Calculated properties

| Formula | Symmetry | Case | experiment | Theory | Remark | Ionization potential [eV] |
|---|---|---|---|---|---|---|
| Bi3SbSeTe5 | #8 | sheet, number of layers: 2 | - | PBE+D3(BJ) | doubtful | 4.79 |
| Ca3BN3 | #123 | (110) surface plane, thickness t = 10.0 Å | - | PBEsol | - | 2.80 |
| In3PAsSb | #44 | (100) surface plane, thickness t = 8.7 Å | - | revPBE+D3(BJ) | - | 4.49 |
| InKTe2 | #140 | (101) surface plane, thickness t = 8.5 Å | - | PBE | - | 4.77 |
| Au2O3 | Fdd2 | (010) surface, 9.6 Å film | - | r2SCAN | - | 6.72 |
| GaInSb2 | #156 | (11-20) surface plane, thickness t = 4.5 Å | - | PBE | - | 5.04 |
| chalcopyrite zinc tin antimonide | - | (110) surface plane, thickness t = 4.4 Å | - | LDA | - | 4.96 |
| CdI2-type hafnium diselenide | - | sheet, number of layers: 2 | - | LDA | - | 5.54 |
| ZnCdMg2O4 | #160 | (11-20) surface plane, thickness t = 7.8 Å | - | LAK | - | 6.11 |
| chalcopyrite silver indium selenide | - | (110) surface plane, thickness t = 13.1 Å | - | HSEsol | - | 6.22 |
| KI | - | (001) film, about 11 Å thick | - | PBEsol | - | 5.74 |
| InAl3As4 | Cm | (010) surface, 4.1 Å film | - | PBEsol | - | 5.53 |
| In3Se2S | #8 | sheet, thickness 1 layer | - | PBE+D3(BJ) | - | 6.08 |
| antimony selenide | #62 | sheet, thickness 1 layer | Sb2Se3 (orthorhombic, Pbnm setting, Pnma): ionisation energy 5.13 eV ((100) face, XPS valence band edge and secondary electron cut-off) | HSE06+D3(BJ) | - | 5.57 |
| Ga2Al3As4Sb | R3m | (11-20) surface, 8.1 Å film | - | PBE+D4 | - | 5.06 |
| Ge3Si | #186 | (10-10) surface plane, 3.5 Å layer with hydrogen surface passivation | - | PBE | - | 4.92 |
| SnSi3 | #51 | (100) surface plane, 4.0 Å layer with hydrogen surface passivation | - | r2SCAN | - | 5.21 |
| beta-AlGaO3 | - | (001) surface plane, thickness t = 5.6 Å | - | PBEsol | - | 6.70 |
| GeSiO4 | #65 | (100) surface plane, thickness t = 6.1 Å | - | HSE06@PBE | - | 9.58 |
| RbKGeF6 | P3m1 | (11-20) surface, 5.9 Å film | - | HSE06@PBE | - | 9.37 |
| Sn2Ge4Se3Te3 | Cm | (010) surface, 18.8 Å film | - | rev-vdW-DF2 | - | 4.65 |
| YAl3N4 | C2/m | (100) surface, 4.9 Å film | - | PBEsol | - | 3.56 |
| zinc-blende gallium nitride | - | (110) surface plane, thickness t = 9.7 Å | GaN (P63mc): ionisation energy 7.5 eV (p-type; sum of electron affinity and band gap) | vdW-DF-cx | - | 5.88 |
| indium sulfide | #166 | sheet, thickness 1 layer | - | r²SCAN+D3(BJ) | - | 7.21 |